Computed values

PBE predicts that Ba2ZrTiO6 (Amm2) (+1% biaxial strain in the (001) plane) has a mean atomic volume of 15 Å3/atom. AM05+U gives Ni3Pb2S2 (R-3m) (+1% biaxial strain in the (0001) plane) a mean atomic volume of 16 Å3/atom. Experiment gives unstrained Ni3Pb2S2 (R-3m) a volume of 17.51 Å³/atom (diffraction). PBE gives Mg2InPO2 (#139) a mean atomic volume of 15 Å3/atom. PET-OMAD-S (machine-learned potential) predicts that Sn2PbSeTe2 (#164) has a mean atomic volume of 30 Å3/atom.